Computed values

Sr2MnCoO6 (P4/mmm) was studied in LAK, where its magnetic moment per atom equals 0.6 μB per atom. Within PBE+D3(BJ), ordered ReSSe0.75Te0.25 (P3m1) is found to have a magnetic moment per atom of 0.1 μB per atom. Within HSE, a sheet of VCrF6 is found to have a magnetic moment per atom of 0.6 μB per atom. TaTiO4 (P-4m2) (at 4.5 gigapascals) was studied in TPSS, where its magnetic moment per atom equals 0.2 μB per atom. Within GGA-PBE, MnTe (P6_3/mmc) (under biaxial strain of +3.6% in the (0001) plane) is found to have a magnetic moment per atom of 0.0 μB per atom. In the lab, Ni3Fe (Cu3Au type, Pm-3m) shows a saturation moment per atom of 1.2 μB (0 K, ordered state). Within GGA-PBEsol, Ni3Fe (C2/m) is found to have a magnetic moment per atom of 1.1 μB per atom. Experimentally, unstrained MnBi (NiAs type, P63/mmc) has a saturation moment per atom of 1.98 μB (annealed above 200 C). MnBi (P63/mmc) (+1.2% biaxial strain in the (0001) plane) was studied in rVV10, where its magnetic moment per atom equals 1.7 μB per atom. Within BLYP, FeMgO3 (R-3) (under biaxial strain of +4.5% in the (0001) plane) is found to have a magnetic moment per atom of 0.4 μB per atom. Within GGA-PBEsol, ZnPrPO (R-3m) is found to have a magnetic moment per atom of 0.5 μB per atom. Within GGA-PBEsol, FeMgO2 (R-3m) (under biaxial strain of -1.6% in the (0001) plane) is found to have a magnetic moment per atom of 1.0 μB per atom. Within r²SCAN, Cr2BiLaO6 (R3) (at 5 gigapascals) is found to have a magnetic moment per atom of 0.0 μB per atom. Fe2Ag7RbO6 (C2/m) was studied in r²SCAN, where its magnetic moment per atom equals 0.0 μB per atom. When CoMnGe (hexagonal Ni2In-type, P63/mmc) is measured, the saturation moment per atom is 0.9267 μB (literature measurement). Within LDA, CoMnGe (P6_3/mmc) (under biaxial strain of -1% in the (0001) plane) is found to have a magnetic moment per atom of 1.0 μB per atom. NiAs2O6 (P-31m) was studied in RPBE, where its magnetic moment per atom equals 0.2 μB per atom. Within GGA-PBE, MnCuTe2 (R-3m) is found to have a magnetic moment per atom of 1.0 μB per atom. As measured, Co (phase not stated) has a saturation moment per atom of 1.72 μB (at absolute zero). Within GGA-PBEsol, Co (Fd-3m) is found to have a magnetic moment per atom of 1.7 μB per atom.